First-principles data

PET-OMAD-S (machine-learned potential) gives As1 Cd2 Hg1 I3 (#6) a V/N of 37 Å3/atom.

WC predicts that Au2 Cr1 O2 (#164) (under biaxial strain of +1% in the (0001) plane) (remark: doubtful: the k-mesh, or the interpolation on it, may be too coarse) has a net spin moment of 0.5 μB/atom.

r2SCAN+D3(BJ) gives Hf1 S8 Ti2 Zr1 (#156) ([11-20] axis strained by -3%, remaining dimensions unchanged) a computed energy band gap of 0.3 eV.

PBEsol predicts that RbCs2NbO4 (I-42m) has a V/N of 26 Å3/atom.

PBEsol predicts that Au2 B1 (#58) (remark: without LO-TO splitting) has a maximum zone-center phonon frequency (no LO-TO splitting) of 545 cm⁻¹.

r2SCAN predicts that Pt8NiAg (P2/m) (remark: doubtful) has a ΔH<sub>f</sub> of 0.0 eV per atom.

HSE06 predicts that Cl4 K2 Na1 Rb1 (#10) has a compression modulus of 18 GPa.

PBEsol predicts that Pt3Ni2Au (P4/mmm) (at 5 GPa) has a V/N of 14 Å3/atom.

HSE06 predicts that HfPdAgCd (F-43m) has a density of states within about 0.2 eV of the Fermi energy of 0.553 states/eV per atom, a mean Fermi velocity ⟨v<sub>F</sub>⟩ of 5.699 10⁵ m/s, a shear modulus (VRH average) of 35.65 GPa, a VRH Young's modulus of 97.92 GPa, a c<sub>11</sub> of 147.9 GPa and a c<sub>12</sub> of 119.1 GPa.

LDA predicts that Ga2 Se3 (#109) (under biaxial strain of +1.2% in the (001) plane) has a computed energy band gap of 1.7 eV. When unstrained Ga2 Se3 (phase not stated) is measured, the band gap is 2.0 eV.

r2SCAN+D3(BJ) gives Pt2 S3 Se3 Ti1 (#156) a V/N of 20 Å3/atom.

rVV10 gives S5 Se1 Sn1 Ti2 (#156) a min. optical phonon freq. at Γ (imag. as negative) of 23.51 cm⁻¹.

r2SCAN gives Na1 Nd1 Se2 (#166) a largest local magnetic moment (spin contribution) of 2.753 Bohr magnetons.

rVV10 gives Nb1 O4 W1 (#10) a ΔH<sub>f</sub> of -2.0 eV per atom.

revTPSS gives Ir1 Mo1 O6 Ru1 (#156) (under biaxial strain of -1% in the (0001) plane) a density of states within about 0.2 eV of the Fermi energy of 0.298 states/eV per atom, a near-E<sub>F</sub> spin polarization of -5.38 % and a largest local magnetic moment (spin contribution) of 1.643 Bohr magnetons.

r2SCAN gives S4 Sn1 Sr2 (#11) a V/N of 27 Å3/atom. As measured, S4 Sn1 Sr2 (Ama2) has a volume of 26.61 Å³/atom (diffraction).

RS-DDH predicts that Br2 Cl4 Cs2 Sn1 (#139) has a computed minimum vertical band gap of 5.027 eV.

r2SCAN predicts that Ca1 La2 Zn1 (#123) (under biaxial strain of +1.6% in the (100) plane) has a min. optical phonon freq. at Γ (imag. as negative) of 64.94 cm⁻¹.

HSE06 predicts that LaAgTe (P4/nmm) has a density of states within about 0.2 eV of the Fermi energy of 0.207 states/eV per atom.

GAM gives Br2 Cl1 In1 Mg1 (#123) an average electronic part of the relative permittivity of 4.022, a static refractive index n(0) averaged over directions of 2.006 and a birefringence Δn (n<sub>e</sub> − n<sub>o</sub>) of 0.014.

r2SCAN gives Li7 O4 Rb1 (#215) (remark: doubtful: the cell and its end members may not have kept one structure) a mixing energy relative to Li<sub>2</sub>O and Rb<sub>2</sub>O in the Fm-3m structure of 323.7 meV atom⁻¹.

HSEsol gives Ge1 O3 Zn1 (#38) a computed energy band gap of 3.2 eV.

MS-B86bl predicts that Nb3 Rh2 Ti1 (#99) has a ΔH<sub>f</sub> of -0.3 eV per atom.

HSE06 gives As1 In4 N2 Sb1 (#25) (remark: without LO-TO splitting) a maximum zone-center phonon frequency (no LO-TO splitting) of 447 cm⁻¹.